Simulation summary

TlCoRhO₄ [Pmmn] by DFT (r2SCAN) => ΔE_f -1.02 eV/atom
Tl₂SrCdF₆ [Pmma] by a hybrid's calculation of manganese's light (HSE06 ΔSCF on r2SCAN+U's structure, scaled to measurement) => Mn²⁺ emission energy 2.16 eV
Ta₄Ni₂Pt₃ [Cmmm] by DFT (r2SCAN) => ΔE_f -0.55 eV/atom
magnesium germanium nitride [P6̄] by DFT (r2SCAN) => calculated energy band gap 2.24 eV [measured: MgGeN2 (Pna21): band gap = 4.28 eV (film, optical transmittance)]